Compound & Space group & measured & Method & Remark & Result \\
\hline
α-nitrogen & #205 & highest zone-centre phonon 2328 cm⁻¹ (Raman) & vdW-DF-cx & without LO-TO splitting & top optical phonon 2259 cm⁻¹ \\
K$_{2}$HSCl & #11 & - & PBEsol & - & energy of formation -1.26 eV per atom \\